DFT-LDA run on AlAs4In2Sc in P3m1, trigonal finished: computed smallest direct gap = 0.458 eV
DFT-LDA run on CdCl2 in R-3m, rhombohedral, 2D form, 3L finished: computed smallest direct gap = 3.592 eV [experiment: bulk CdCl2 (R-3m): band gap = 6.4 eV (single crystal, near-normal-incidence reflectance)]
HSE06@PBE run on FLi(110) in Fm-3m, cubic, 9.9 Å thin film finished: computed smallest direct gap = 8.070 eV [experiment: bulk FLi (Fm-3m): optical gap = 12.6 eV (lowest exciton)]
optB86b-vdW run on K4HfCS6 in Imm2, (010) surface, 5.7 Å film finished: computed smallest direct gap = 1.995 eV
r2SCAN meta-GGA run on Al2NP(11-20) in P3m1, trigonal, 5.2 Å thin film finished: computed smallest direct gap = 2.050 eV
GGA-PBE run on BiNaSeTe(11-20) in R3m, rhombohedral, 8.7 Å thin film finished: computed smallest direct gap = 1.479 eV
HSE06@PBE run on 2H-GaP finished: computed smallest direct gap = 2.034 eV [experiment: GaP (P63mc): band gap = 2.19 eV (nanostructure, film, 10 K, photoluminescence excitation)]
HSE06 hybrid DFT run on Cu2S, (001) film, about 8 Å thick, with Li for the outermost Cu finished: computed smallest direct gap = 1.588 eV
GGA-PBE run on alpha-GeSe, 2D form, 2L finished: computed smallest direct gap = 1.024 eV [experiment: GeSe (Pnma): smallest direct gap = 1.52 eV (nanostructure, 4 layers, diffuse reflectance)]
PBE+D3(BJ) run on HfPt3S3Se5 in Pm, sheet, 2 layers finished: computed smallest direct gap = 0.682 eV
rev-vdW-DF2 run on HfZrSn2S8 in Pm, sheet, 1 layer finished: computed smallest direct gap = 1.537 eV
HSE06@PBE run on alpha-cristobalite O2Si(001), 7.0 Å thin film finished: computed smallest direct gap = 5.500 eV [experiment: bulk O2Si (P42/mnm): optical gap = 8.75 eV (single crystal, 290 K, optical absorption threshold)]
PBE0@PBE run on orthorhombic GeS finished: computed smallest direct gap = 2.411 eV [experiment: smallest direct gap = 1.59 eV (single crystal, 295 K, photoreflectance)]
r2SCAN+D4 run on CaIn2P2(11-20) in P63/mmc, hexagonal, 4.0 Å thin film finished: computed smallest direct gap = 0.797 eV
PBE0@PBE run on wurtzite AlSb(10-10), 11.3 Å thin film finished: computed smallest direct gap = 2.352 eV [experiment: bulk AlSb (zincblende, F-43m): smallest direct gap = 2.3 eV (0 K, at zone centre)]
PBE0@PBE run on 3C-CSi(110), 9.3-Å-thick slab passivated with hydrogen finished: computed smallest direct gap = 3.614 eV [experiment: bulk CSi (3C, F-43m): smallest direct gap = 6.0 eV (298 K)]
GGA-PBEsol run on delafossite YCuO2 in R-3m, (11-20) surface, 3.5 Å film finished: computed smallest direct gap = 2.457 eV
r2SCAN meta-GGA run on trirutile-type F6Li2Ti(001), 18.1 Å thin film finished: computed smallest direct gap = 5.141 eV
HSE06 hybrid DFT run on 2H-S2Sn in P-3m1, trigonal, 2D form, 2L finished: computed smallest direct gap = 2.568 eV [experiment: bulk S2Sn (P-3m1): smallest direct gap = 2.88 eV (optical measurement)]
GGA-PBE run on ordered Rb0.5Na0.5LiO(100) in Pmn21, orthorhombic, 5.2 Å thin film finished: computed smallest direct gap = 1.365 eV
HSE06@PBE run on ordered Mg0.5Hg0.5S(11-20) in R3m, rhombohedral, 4.1 Å thin film finished: computed smallest direct gap = 3.842 eV
HSE06@PBE run on Pb3SSeTe(11-20) in P3m1, trigonal, 10.9 Å thin film finished: computed smallest direct gap = 1.264 eV
PBE0@PBE run on HfO2(100) in P42/nmc, tetragonal, 10.7 Å thin film finished: computed smallest direct gap = 6.338 eV [experiment: bulk HfO2 (phase not stated): smallest direct gap = 5.9 eV]
rVV10 run on 2H-I2Pb finished: computed smallest direct gap = 1.998 eV [experiment: band gap = 2.55 eV (2H, series limit of Wannier exciton lines, optical absorption)]